{"compound": "MgSc2GeO6", "space_group": "R3", "method": "MACE-MPA-0 (machine-learned potential)", "ΔH_f [eV atom⁻¹]": -2.95}
{"compound": "ZnAl2SnN4", "space_group": "I-42m", "method": "DFT (LDA)", "electron band mass [m_0]": 0.22}
{"compound": "Mo2Zn2C", "space_group": "P63/mmc", "method": "DFT-r2SCAN", "density of electronic states g(E) within roughly 0.2 eV on either side of the Fermi level [states/eV per atom]": 0.733}
{"compound": "CdAlSbS", "space_group": "R3m", "method": "SCAN", "remark": "doubtful: it includes the strain energy of another functional's geometry", "ΔH_f [eV atom⁻¹]": -0.54}
{"compound": "InN", "space_group": "P42/mnm", "system": "-0.5% biaxial strain in the (001) plane", "measured": "unstrained InN (wurtzite, P63mc): band gap 0.7 eV (298 K, approximate)", "method": "B3PW91", "theoretical lowest direct bandgap [eV]": 1.136}
{"compound": "CaHfN2", "space_group": "P4/nmm", "method": "PET-OMat-S (machine-learned potential)", "lowest zone-centre optic mode frequency (negative when imaginary) [cm^-1]": -39.80}
{"compound": "MgSnSe2", "space_group": "C2/m", "method": "DFT-PBEsol", "remark": "doubtful: the gap is so narrow that the bands may be crossed or inverted", "theoretical bandgap [eV]": 0.08}
{"compound": "NbWCo10", "space_group": "P312", "system": "at 1.5 GPa", "method": "PBEsol+DMFT", "max. long-lived d moment (PM state) [μB]": 0.479, "largest instantaneous d-shell magnetic moment [μB]": 1.732, "effective mass enhancement": 1.681}
{"compound": "AuSn2Bi", "space_group": "P21/m", "method": "DFT-PBEsol", "mean atomic volume [Å^3/atom]": 24.9}
{"compound": "PdPtTe4", "space_group": "Pca21", "method": "r2SCAN-L", "remark": "doubtful: it includes the strain energy of another functional's geometry", "ΔH_f [eV atom⁻¹]": -0.25}
{"compound": "MgV2O4", "space_group": "I41/amd", "system": "at 2.5 GPa", "measured": "MgV2O4 (I41/amd) at ambient pressure: ordered moment 0.7 μB (for V, neutron diffraction)", "method": "DFT-PBEsol", "maximum atom-resolved spin moment [μB]": 1.532}
{"compound": "Na2SnMoN4", "space_group": "I-4", "method": "r2SCAN-L", "theoretical bandgap [eV]": 1.62}
{"compound": "Ag5Au2", "space_group": "I4/mmm", "system": "+2% biaxial strain in the (100) plane", "method": "DFT-r2SCAN", "strain energy per atom [meV/atom]": 8.179, "average in-plane stress (tensile positive) [GPa]": 3.706}
{"compound": "HgMnTe2", "space_group": "P3m1", "method": "PBEsol+DMFT", "remark": "not the ground state", "max. long-lived d moment (PM state) [μB]": 4.303, "largest instantaneous d-shell magnetic moment [μB]": 4.357}
{"compound": "BeAs2", "space_group": "C2/c", "system": "+0.8% biaxial strain in the (001) plane", "method": "MACE-MPA-0 (machine-learned potential)", "mean atomic volume [Å^3/atom]": 19.6}
{"compound": "ordered Mn2CoSn0.5Si0.5", "space_group": "P-4m2", "system": "on the lattice of Mn4Co2SiGe", "method": "DFT-PBEsol", "density of electronic states g(E) within roughly 0.2 eV on either side of the Fermi level [states/eV per atom]": 0.724, "spin polarization P close to the Fermi level [%]": 92.08, "maximum atom-resolved spin moment [μB]": 2.791}